Simulation summary

monoclinic Mg4BaO5 (C2/m); r2SCAN+D4; theoretical smallest direct gap 3.457 eV
Cd4Mg2Se3STe2 (C2); PBE0-1/3; theoretical smallest direct gap 2.888 eV
cubic PbCaF6 (Fm-3m), under an applied pressure of 8 GPa; HSE06; theoretical smallest direct gap 6.672 eV
monoclinic TaScO4 (C2/c); r2SCAN; theoretical smallest direct gap 4.432 eV
monoclinic KO2Cl (C2/c); LDA; theoretical smallest direct gap 2.590 eV
hexagonal AgKF2 (P63/mmc), +3% biaxial (11-20) strain at constant perpendicular cell length; r2SCAN+D3(BJ); theoretical smallest direct gap 2.515 eV
shcherbinaite (V2O5), +4.5% uniaxial deformation along [010], cell otherwise fixed; GW (G0W0@r2SCAN); theoretical smallest direct gap 3.815 eV; vs measured: unstrained V2O5 (Pmmn): smallest direct gap = 2.3 eV (powder, diffuse reflectance)
CdGaPSe (R3m); HSE06; theoretical smallest direct gap 1.523 eV
monoclinic AlTlLi2Se2S2 (C2); HSE06; theoretical smallest direct gap 2.132 eV
CaMg2Sb2 (P-3m1), +1% uniaxial strain along [11-20]; HSE06; theoretical smallest direct gap 1.976 eV
orthorhombic ZnCaO2 (Cmcm); HSE06; theoretical smallest direct gap 3.916 eV
orthorhombic AlGaInN3 (Pmm2); HISS; theoretical smallest direct gap 3.165 eV
Cd5SeTe4 (R3m), on the lattice of Hg5SeTe4; HISS; theoretical smallest direct gap 1.566 eV; vs measured: unstrained Cd5SeTe4 (alloy, F-43m): band gap = 1.43 eV (photoluminescence)
tetragonal CaRbCsCl4 (I4mm); rSCAN; theoretical smallest direct gap 5.744 eV
tetragonal GeSiO4 (I-4), fixed SnSiO4 cell; PBE0; theoretical smallest direct gap 6.958 eV
trigonal GaIn2N3 (P3m1); HSE06; theoretical smallest direct gap 0.962 eV
TiAuIn (F-43m); HSE06; theoretical smallest direct gap 1.162 eV
PbHgSe2 (R3m); HSE06; theoretical smallest direct gap 1.217 eV
C40 CrSi2, uniaxially strained by -2.4% along [0001]; HSE06; theoretical smallest direct gap 1.411 eV; vs measured: unstrained CrSi2 (P6222): smallest direct gap = 0.67 eV (optical absorption)
MgZnS2 (I41/amd), on the lattice of MgCdS2; MS2; theoretical smallest direct gap 1.652 eV
tetragonal In2AgAsS2 (I-4m2); GW (G0W0@HSE06); theoretical smallest direct gap 0.932 eV
orthorhombic K4IBrCl2F4 (Amm2); PBEsol; theoretical smallest direct gap 2.044 eV
trigonal ZnHgCd4Te6 (P3m1); PBEsol+D3; theoretical smallest direct gap 0.219 eV
NaMgHgSb (F-43m); HSE06; theoretical smallest direct gap 0.722 eV
rhombohedral BiAsSe3 (R3m), under an applied pressure of 2 GPa; HSE06+D3(BJ); theoretical smallest direct gap 0.425 eV
monoclinic Cu2SiS3 (Cc), +3.6% shear strain between [010] and [100]; PBEsol; theoretical smallest direct gap 1.170 eV; vs measured: unstrained Cu2SiS3 (Cc): band gap = 2.56 eV (powder)
trigonal TlLiS (P3m1); N12; theoretical smallest direct gap 1.944 eV
trigonal TlAgGeBr6 (P312); HSE06; theoretical smallest direct gap 1.680 eV; direction-averaged hole mass mh (harmonic mean) 0.987 m_0; isotropic shear modulus μ (Hill approximation) 4.11 GPa; E_VRH 11.22 GPa; second-order elastic constant C11 25.73 GPa; second-order elastic constant C12 17.34 GPa
hexagonal Ar (P63/mmc), under an applied pressure of 3 GPa; optB86b-vdW; theoretical smallest direct gap 9.136 eV; vs measured: Ar (solid, Fm-3m) at ambient pressure: band gap = 14.16 eV
trigonal ScRbSe2 (P-3m1); DD-RSH-CAM; theoretical smallest direct gap 3.121 eV
rhombohedral Zn2HgMg2Te5 (R3m); PBEsol; theoretical smallest direct gap 0.594 eV
tetragonal MgO (P42/mnm), -1.5% uniaxial deformation along [110], cell otherwise fixed; SCAN+rVV10; theoretical smallest direct gap 4.175 eV; vs measured: unstrained MgO (Fm-3m): band gap = 7.8 eV (direct)